DFT results

| Formula | Symmetry | Case | Theory | Remark | Result | measured |
|---|---|---|---|---|---|---|
| tetragonal ordered Ga0.5In0.5N | P4/mmm, No. 123 | - | PET-OMat-S (machine-learned potential) | - | ΔEf 0.21 eV/atom | - |
| hexagonal ScB5N6 | P-6m2, No. 187 | - | PBE+D3(BJ) | doubtful | average DOS within approximately ±0.4 eV of the Fermi level 0.155 states/eV per atom | - |
| hexagonal Ag2O | P-3m1, No. 164 | +1.5% biaxial strain in the (0001) plane | r²SCAN | without LO-TO splitting | ω_max(Γ) 319 cm^-1 | unstrained Ag2O (Pn-3m): highest zone-centre phonon 540 cm⁻¹ (powder, 300 K, far-infrared absorption) |
| tetragonal HfGeO4 | I-4m2, No. 119 | on the lattice of HfTiO4 | GGA-PBE | - | Hill shear modulus 59.43 GPa; Hill-averaged Young's modulus 157.6 GPa; elastic constant C11 264.8 GPa; elastic constant C12 76.08 GPa; elastic constant C13 111.7 GPa | - |
| ilmenite-type MnSnO3 | R-3, No. 148 | at 3 GPa | rigid-ion Morse (force field) | - | V/N 11.9 Å^3/atom | MnSnO3 (R-3) at ambient pressure: volume 12.02 Å³/atom (diffraction) |
| monoclinic BiSbTe4 | C2/m, No. 12 | - | vdW-DF-C09 | - | average DOS within approximately ±0.4 eV of the Fermi level 0.567 states/eV per atom | - |
| Mo4S5Se3 | P3m1 | - | r2SCAN+D3(BJ) | - | softest optical mode frequency at q = 0 (negative if unstable) 18.92 cm^-1 | - |
| trigonal hafnium tantalum aluminum carbide (HfTaAlC) | P-3m1, No. 164 | +1.2% uniaxial strain along [0001] | GGA-PBEsol | - | average DOS within approximately ±0.2 eV of the Fermi level 0.318 states/eV per atom | - |
| 4H-Ge | - | -1.2% biaxial strain in the (0001) plane | PET-OMat-S (machine-learned potential) | without LO-TO splitting | ω_max(Γ) 285 cm^-1 | unstrained Ge (diamond, Fd-3m): highest zone-centre phonon 300.7 cm⁻¹ (single crystal, 298 K, Raman scattering) |
| trigonal indium aluminum phosphide (InAl2P3) | P3m1, No. 156 | - | GFN1-xTB (tight binding) | - | bulk modulus K 69 GPa | - |
| hexagonal tantalum molybdenum platinum selenide (TaMoPt2Se8) | P-6m2, No. 187 | +1.6% uniaxial strain along [1-100] | r2SCAN+rVV10 | - | unit-cell parameter a 3.494 Å; c-axis length 24.95 Å; theoretical density 8.261 g/cc; average nearest-neighbor distance 2.550 Å; shortest Se–neighbor distance in the first coordination shell 2.501 Å; maximum distance from Se to its first-shell neighbors 2.608 Å | - |
| trigonal ordered Hg0.5Zn0.5O | P3m1, No. 156 | - | revPBE | - | ΔEf -0.81 eV/atom | - |
| orthorhombic ordered Hf0.25Ti0.75 | Imm2, No. 44 | +2.4% uniaxial strain along [100] | r²SCAN | - | average DOS within approximately ±0.2 eV of the Fermi level 0.946 states/eV per atom; mean magnitude of the group velocity on the Fermi surface 2.975 10⁵ m/s | - |
| nitratine (NaNO3) | - | +0.5% uniaxial strain along [11-20] | r²SCAN | - | average electron effective mass 2.52 m_e | - |
| tetragonal K3Ru2OBr10 | I4/mmm, No. 139 | - | GGA-PBEsol | - | ΔEf -1.02 eV/atom | - |
| tetragonal Fe-Co-Pt compound FeCoPt2 | I-4m2, No. 119 | on the lattice of FeCoNi2 | AM05 | - | average DOS within approximately ±0.2 eV of the Fermi level 1.169 states/eV per atom; mean magnitude of the group velocity on the Fermi surface 2.725 10⁵ m/s; spin polarisation in the vicinity of the Fermi level 5.15 %; largest atomic spin magnetic moment 2.325 Bohr magnetons | - |